DFT results

[HSE] delafossite copper indium oxide (space group R-3m), S atom occupying an O lattice site, 1 in every 14 substituted: calculated widest band gap in the vicinity of the Fermi level = 1.746 eV, calculated E_gap (HOMO-LUMO) = 1.746 eV
[HSE] SrY2O4 (space group Cmcm), Na substituting for Sr, 10% Na (remark: doubtful: the cell isn't fully relaxed): calculated widest band gap in the vicinity of the Fermi level = 4.522 eV, calculated E_gap (HOMO-LUMO) = 0.000 eV, net spin magnetic moment per cell = 1 μB, largest atomic spin magnetic moment = 0.106 μB; vs expt.: undoped SrY2O4 (Pnma): band gap 6.1 eV (vacuum-ultraviolet reflectance)
[HSE] pyrochlore gadolinium titanate: calculated widest band gap in the vicinity of the Fermi level = 4.454 eV, calculated E_gap (HOMO-LUMO) = 4.454 eV, largest atomic spin magnetic moment = 6.839 μB; vs expt.: band gap 3.5 eV (cubic pyrochlore), ordered moment 6.7 μB (for Gd, give or take 0.1, the largest, on the ordered three quarters of sites, at 0.03 K, by neutron diffraction, on a powder)
[HSE03] InGa₂As₃ (space group Pmm2): calculated widest band gap in the vicinity of the Fermi level = 0.702 eV, calculated E_gap (HOMO-LUMO) = 0.702 eV
[HSE12] Hf₂SSe₃, neutral Hf vacancy defect (site 3 of 3) in a sheet, calculated in a cell of 36 atoms: calculated widest band gap in the vicinity of the Fermi level = 0.775 eV, net spin magnetic moment per cell = 4 μB, largest atomic spin magnetic moment = 0.487 μB
[DD-RSH-CAM] Ba₂LaTaO₆ (space group C2/m), Mo atom occupying a Ta lattice site, 1 in every 4 substituted (remark: doubtful): calculated widest band gap in the vicinity of the Fermi level = 3.414 eV
[DSH] tetragonal PTO (space group P4mm), Sb atom occupying a Pb lattice site, 1 in every 8 substituted (remark: doubtful: the moment doesn't fit the electron count, so bands are partly filled on this k-mesh): calculated widest band gap in the vicinity of the Fermi level = 2.965 eV, calculated E_gap (HOMO-LUMO) = 0.000 eV, net spin magnetic moment per cell = 0.750 μB, largest atomic spin magnetic moment = 0.106 μB
[rVV10] MoOBr₄ (space group I4): calculated widest band gap in the vicinity of the Fermi level = 0.500 eV, calculated E_gap (HOMO-LUMO) = 0.500 eV